PtC10N2H8Br2Cl2 (P-1): calculated and measured properties

### Volume
| source | value | notes |
|---|---|---|
| experiment | 13.07 Å³/atom | 150 K, diffraction |
| optB88-vdW | 12.77 Å³/atom | calculated |
| rVV10 | 12.82 Å³/atom | calculated |
| PET-MAD-S 1.6+D3(BJ) (machine-learned potential) | 12.77 Å³/atom | calculated |
| r²SCAN+D3(BJ) | 12.83 Å³/atom | calculated |
| HSE06+D3(BJ) | 12.85 Å³/atom | calculated |
| r²SCAN+rVV10 | 12.66 Å³/atom | calculated |